DFT results

Compound; Space group; System; expt.; Method; Average volume per atom [Å^3/atom]
Ta-V-Ir compound TaVIr2; I4/mmm; -; -; SevenNet-l3i5 (machine-learned potential); 15
C10H8BI2N2; P-1; -; -; BEEF-vdW; 15
Ru-Cu-Al compound Ru3CuAl4; P2/m; -; -; DFT (PBEsol); 13
niobium sulfide (NbS); P-6m2; -0.75% uniaxial strain parallel to [1-100]; unstrained NbS (P-6m2): volume 15.55 Å³/atom (diffraction); HISS; 15